CuF2 (Pbca) (+1% strain along [100], no Poisson relaxation) was studied in HSEsol, where its calculated minimum vertical band gap equals 4.819 eV and its largest atomic spin magnetic moment equals 0.806 Bohr magnetons. As measured, unstrained CuF2 (monoclinic distorted rutile, P21/c) has an ordered moment of 0.75 μB (for Cu, neutron powder diffraction). Within PET-OMat-S (machine-learned potential), Mn2AuAl (Pmmm) ((001)-plane biaxial strain: -1.5%) is found to have a volume per atom of 14.6 Å³/atom. CuTaS3 (Pnma) was studied in optB88-vdW, where its electron effective mass equals 0.83 m_e. Within PBE+D3(BJ), Mo3VS8 (P-6m2) (-4.5% biaxial strain in the (0001) plane) is found to have a volume per atom of 15.8 Å³/atom. Th3Si2 (P4/mbm) ((100)-plane biaxial strain: +1%) was studied in SevenNet-l3i5 (machine-learned potential), where its lowest optical-branch frequency at the BZ center (negative for an imaginary mode) equals 54.89 cm-1. Within PBE, BiNiO3 (P4mm) is found to have a volume per atom of 11.8 Å³/atom. Within PBE0@PBE, Ta3NbO10 (Pm) is found to have a calculated minimum vertical band gap of 5.457 eV. Within PBEsol, PdFe (Pm-3m) (remark: not the ground state) is found to have a D_calc of 9.922 g/cm3, a nearest-neighbor distance averaged over all atoms of 2.603 angstrom, an a-axis lattice constant of 3.006 angstrom and a mean distance d_avg of the 8 nearest atoms from the Pd site of 2.603 angstrom.